Compound & Symmetry & System & Theory & Remark & Result & expt. \\
\hline
YPdBC & - & (100) film, about 9 Å thick (on the ordered crystal's own axes), with Rh for the outermost Pd & OFR2 & - & work function Φ 3.80 eV & - \\
intermetallic Co2Al3(101) surface & I4/mmm & 8.6 Å thick film & DFT-HSE06 & doubtful: it includes the strain energy of another functional's geometry & surface energy γ 2.24 J/m^2 & - \\
Y2RhNiAl & Imm2 & (100) surface, 4.1 Å film & DFT-HSE06 & doubtful & density of states within about 0.2 eV of the Fermi energy 0.539 states/eV per atom & - \\
tantalum selenide TaSe2 & R-3m & ultrathin sheet, 1-layer & HSE06+D3(BJ) & - & calculated band gap 0.00 eV & bulk TaSe2 (P63/mmc): band gap = 0 eV (a metal, no gap) \\
titanium niobium nickel germanide Ti4NbNi3Ge4 & Pm & - & vdW-DF-cx & - & density of states within about 0.4 eV of the Fermi energy 0.724 states/eV per atom & - \\
intermetallic NiCu2Al4 & I4/mmm & neutral antisite Al on the Ni sublattice (Al_{Ni}), 28-atom simulation cell & optB88-vdW & - & density of states within about 0.4 eV of the Fermi energy 0.268 states/eV per atom & - \\
intermetallic MnCo4Al5(110) surface & P4/mmm & 4.0 Å thick film & HISS & doubtful & work function Φ 4.30 eV & - \\
Ga6Te2Se3S & Cm & - & DFT (LDA) & - & harmonic mean of the directional hole effective masses 0.482 m0 & - \\
chalcopyrite CuAlS2 & - & W dopant on an Al site (W_{Al}), substituted fraction x = 1/8 & DFT-PBEsol & - & net magnetic moment of the simulation cell (spin only) 1 Bohr magnetons; maximum local spin moment 0.509 Bohr magnetons & - \\
intermetallic ZrTiZn4Al10 & P-1 & - & DFT-HSE06 & - & E_f -0.18 eV atom⁻¹ & - \\
indium gallium phosphide InGa7P8 & R3m & Si dopant on a Ga site (Si_{Ga}) (site 3 of 7), substituted fraction x = 1/21 & DFT-r2SCAN & - & unit-cell parameter a 3.896 Å; unit cell dimension c 76.13 Å; mean dopant–neighbour distance over the 4 closest atoms 2.283 Å; volume change per atom -0.304 % & - \\
MgHg4SeTe4 & Imm2 & (010) surface, 6.8 Å film & DFT (LDA) & - & calculated band gap 0.78 eV & - \\
D022 MoNi3 & I4/mmm & (100) surface, 5.3 Å film & DFT-HSE06 & doubtful: it includes the strain energy of another functional's geometry & surface energy γ 2.80 J/m^2 & - \\
Sn5S8Se2 & C2/m & - & PET-MAD-S 1.6+D3(BJ) (machine-learned potential) & without LO-TO splitting & top zone-centre optical mode 343 1/cm & - \\
Mg2ZnBN3 & I4/mmm & - & DFT-r2SCAN & - & calculated density 3.775 g/cm3; ⟨dNN⟩ 1.734 Å; unit-cell parameter a 4.345 Å; unit cell dimension c 15.55 Å; mean separation ⟨d⟩ between magnesium and its 4 closest neighbors 2.177 Å; mean separation ⟨d⟩ between zinc and its 4 closest neighbors 2.177 Å & - \\
intermetallic Y3PdCu2(110) surface & P4/mmm & 7.3 Å thick film & DFT-r2SCAN & - & work function Φ 3.24 eV & - \\
NaBa4B3N6 & Im-3m & neutral Ba interstitial (Ba_{i}), 28-atom supercell, referenced to the pure elements & r²SCAN+D3(BJ)-ATM & - & formation energy 5.43 eV & - \\
intermetallic NbIr & Pmma & Mg dopant on a Nb site (Mg_{Nb}) (site 2 of 2), substituted fraction x = 1/12 & DFT-HSE06 & doubtful: this method may have relaxed the cell to another structure than the given one & substitution energy 0.20 eV & - \\
intermetallic Ca2CdBi2 & Cmc2_1 & - & MACE-MPA-0 (machine-learned potential) & without LO-TO splitting & top zone-centre optical mode 200 1/cm & - \\
Sr2MgPt2Sn3 & Cm & - & DFT-r2SCAN & - & volume 24.6 A^3/atom & - \\
TiMo2 & - & (110) film, about 11 Å thick & optB88-vdW & - & calculated band gap 0.00 eV & - \\
Al5AsTeSe3 & Imm2 & - & DFT-PBEsol & - & volume 20.2 A^3/atom & - \\
Pb6SSe2Te3 & P1 & As substituting for Te (site 2 of 3), 1 in 6 & mBEEF & doubtful: it includes the strain energy of another functional's geometry & substitution energy 1.19 eV & - \\
uranium arsenide UAs2 & Pnma & - & DFT-PBEsol & - & magnetization M 0.65 μB per atom & - \\
gold bismuth oxide AuBiO2 & P2_1/m & (010) face, 10.9 Å thick film & HISS & - & calculated minimum direct band gap 2.862 eV & - \\
Nb3TiC2Sn2 & P3m1 & Al dopant on a Sn site (Al_{Sn}) (next to 6 Nb and 6 Sn), substituted fraction x = 1/8 & MS-B86bl & - & density of states within about 0.4 eV of the Fermi energy 0.512 states/eV per atom & - \\
titanium molybdenum telluride TiMoTe4 & P-3m1 & Se dopant on a Te site (Se_{Te}) (site 1 of 4), substituted fraction x = 1/24 & PET-MAD-S 1.6 (machine-learned potential) & doubtful: it includes the strain energy of another functional's geometry & substitution energy -0.73 eV & - \\
tungsten vanadium selenide WV3Se8 & Cm & ultrathin sheet, 2-layer & rVV10 & - & calculated band gap 0.00 eV & - \\
intermetallic WMo(111) surface & Fd-3m & 14.5 Å thick film & DFT-HSE06 & doubtful: it includes the strain energy of another functional's geometry & surface energy γ 3.87 J/m^2 & - \\
tantalum tin platinum selenide TaSn2Pt2Se10 & P-3m1 & - & optB88-vdW & - & density of states within about 0.4 eV of the Fermi energy 0.224 states/eV per atom & - \\
intermetallic SrTaIr2Al(100) surface & I-4m2 & 6.3 Å thick film & DFT-r2SCAN & - & ⟨dNN⟩ 2.645 Å; film thickness measured between the outermost atomic centers 4.216 Å; shortest interatomic distance 2.464 Å & - \\
MgScPt & P31m & Au substituting for Pt (next to 6 Mg and 3 Sc), 1 in 18 & MS0 & - & density of states within about 0.4 eV of the Fermi energy 0.706 states/eV per atom & - \\